Calculated properties

Calculations on In6 O12 W1 (R-3) ((0001)-plane biaxial strain: -1.5%) with DFT (PBEsol) yield an energy difference ΔE with respect to the unstrained lattice of 4.984 meV per atom and a mean biaxial stress (tension positive) of -4.057 GPa.
Calculations on As1 P1 Sn1 Zn1 (Pmm2) (ε_[010] = +1%, uniaxial) with PET-OMat-S (machine-learned potential) yield a lowest zone-centre optic mode frequency (negative when imaginary) of 68.14 cm⁻¹.
With rSCAN, we obtain for a sheet of SnSb2S2Te2 (remark: doubtful) an electron affinity (EA) of 4.92 eV.
Calculations on Sn2GeAl5 (P3m1) with PET-MAD-S 1.6 (machine-learned potential) yield an average volume per atom of 22.4 Å^3/atom.
With PET-OMAD-S (machine-learned potential), we obtain for purple plague (AuAl2) (Fm-3m) (+0.5% uniaxial strain along [111]) (remark: without LO-TO splitting) a highest-frequency Γ mode without LO–TO splitting of 259 cm⁻¹.
With GW (G0W0@PBE), we obtain for La1 O3 Y1 (P3m1) (under 2.5 GPa) a calculated E_gap of 5.90 eV.
Calculations on Ga1 In2 P2 Sb1 (I4mm) (lattice fixed to that of In2GaAs2Sb) with DFT (PBE) yield a calculated E_gap of 0.00 eV.
Calculations on W3MoS8 (Imm2) (+2% uniaxial strain along [100]) with GFN1-xTB (tight binding) yield a calculated E_gap of 1.65 eV. Measurements on Mo0.25W0.75S2 (alloy, P63/mmc) find a band gap of 2.27 eV (1 layer, 300 K, scanning tunnelling spectroscopy).